{"formula": "SiSSe", "sg": "I212121", "xc": "PBEsol", "computed E_gap [eV]": 2.4}
{"formula": "MnP-type PtGe", "sg": "Pnma", "case": "-0.75% isotropic strain within the (100) plane", "xc": "vdW-DF2", "computed E_gap [eV]": 0.0, "lab value": "unstrained PtGe (B31, Pnma): band gap 0 eV (a metal, no gap)"}
{"formula": "Ca2CuO3", "sg": "Immm", "case": "+0.5% uniaxial strain along [001]", "xc": "r²SCAN", "computed E_gap [eV]": 0.0, "lab value": "unstrained Ca2CuO3 (Immm): band gap 1.7 eV (electron spectroscopy)"}
{"formula": "YScInN3", "sg": "Imm2", "xc": "HSE06", "computed E_gap [eV]": 2.3}
{"formula": "SrGe3Si", "sg": "I4mm", "xc": "PBEsol", "computed E_gap [eV]": 0.0}
{"formula": "Th3P4-type Ti3N4", "xc": "HSE06", "computed E_gap [eV]": 1.1, "lab value": "Ti3N4 (phase not stated): optical gap 0.93 eV"}
{"formula": "tetragonal IrAu3", "sg": "I4/mmm", "case": "lattice parameters set to IrPt3 values", "xc": "HSE03", "computed E_gap [eV]": 0.0}
{"formula": "orthorhombic TiWSi2O8", "sg": "Imm2", "xc": "HSE06", "computed E_gap [eV]": 1.6}
{"formula": "tetragonal SrMoS4", "sg": "I4_1/a", "xc": "HSE06", "computed E_gap [eV]": 1.5}
{"formula": "K2TeO4", "sg": "I4/mmm", "xc": "HISS", "computed E_gap [eV]": 4.0}
{"formula": "cubic Hf3In", "sg": "Pm-3n", "xc": "PBEsol", "computed E_gap [eV]": 0.0}
{"formula": "trigonal Mg6Te5S", "sg": "P31m", "xc": "PBEsol", "computed E_gap [eV]": 2.2}
{"formula": "MoSiB4", "sg": "P6/mmm", "case": "on the lattice of MoAlB4", "xc": "r²SCAN", "computed E_gap [eV]": 0.0}
{"formula": "monoclinic Ti2Ta5W", "sg": "C2", "xc": "PBEsol", "computed E_gap [eV]": 0.0}
{"formula": "trigonal BaCaAg2As2", "sg": "P-3m1", "case": "+1% isotropic strain within the (11-20) plane", "xc": "r²SCAN", "computed E_gap [eV]": 0.2}
{"formula": "tetragonal BaSrCa2O4", "sg": "P4/mmm", "xc": "r²SCAN", "computed E_gap [eV]": 2.8}
{"formula": "GaB2P3", "sg": "P3m1", "case": "at 8 GPa", "xc": "LDA", "computed E_gap [eV]": 0.0}
{"formula": "rhombohedral RbCO3", "sg": "R-3c", "case": "-2.4% isotropic strain within the (11-20) plane", "xc": "OFR2", "computed E_gap [eV]": 0.0}
{"formula": "rutile-type WO2", "case": "+1% (100) biaxial strain, out-of-plane dimension fixed", "xc": "r²SCAN", "computed E_gap [eV]": 0.0}
{"formula": "orthorhombic Hf2Zr2CN3", "sg": "Pmm2", "case": "lattice parameters set to Hf2Ti2CN3 values", "xc": "PBEsol", "computed E_gap [eV]": 0.0}
{"formula": "rhombohedral Rb3K3TeS2Se3", "sg": "R3", "case": "uniaxial strain ε = -1.5% along [1-100]", "xc": "HSE06", "computed E_gap [eV]": 1.8}
{"formula": "orthorhombic CaLaIn4", "sg": "Imm2", "xc": "HISS", "computed E_gap [eV]": 0.0}
{"formula": "Sc2GeMoO8", "sg": "I-4", "xc": "HSE03+SOC", "computed E_gap [eV]": 3.5}
{"formula": "tetragonal Hg2OTe", "sg": "I-42d", "xc": "LDA", "computed E_gap [eV]": 0.0}
{"formula": "monoclinic Ag2Al2SSe3", "sg": "C2", "case": "uniaxial strain ε = +2.4% along [100]", "xc": "HSE12", "computed E_gap [eV]": 2.8}
{"formula": "orthorhombic PtB", "sg": "Cmcm", "case": "lattice parameters set to NiB values", "xc": "TM", "computed E_gap [eV]": 0.0}
{"formula": "Hf4CuGeC2", "sg": "P-6m2", "xc": "HSE06", "computed E_gap [eV]": 0.0}
{"formula": "orthorhombic Cs2Au2Se3S", "sg": "Amm2", "xc": "HSE06", "computed E_gap [eV]": 1.8}
{"formula": "monoclinic CaSbO2Cl", "sg": "P2_1/m", "case": "+1% isotropic strain within the (001) plane", "xc": "HSE06", "computed E_gap [eV]": 4.4}
{"formula": "cubic TiIrCoAl", "sg": "F-43m", "case": "pressurized to 8 GPa", "xc": "WC", "computed E_gap [eV]": 0.0}
{"formula": "ZnAl2Se4", "sg": "I-42m", "case": "+2% biaxial strain in the (110) plane, other dimensions held", "xc": "HSE06", "computed E_gap [eV]": 2.8, "lab value": "ZnAl2Se4 (I-4): band gap 3.52 eV (at 13 K, by optical spectroscopy, on a single crystal)"}
{"formula": "Ti2In2N", "sg": "R-3m", "xc": "rev-vdW-DF2", "computed E_gap [eV]": 0.0}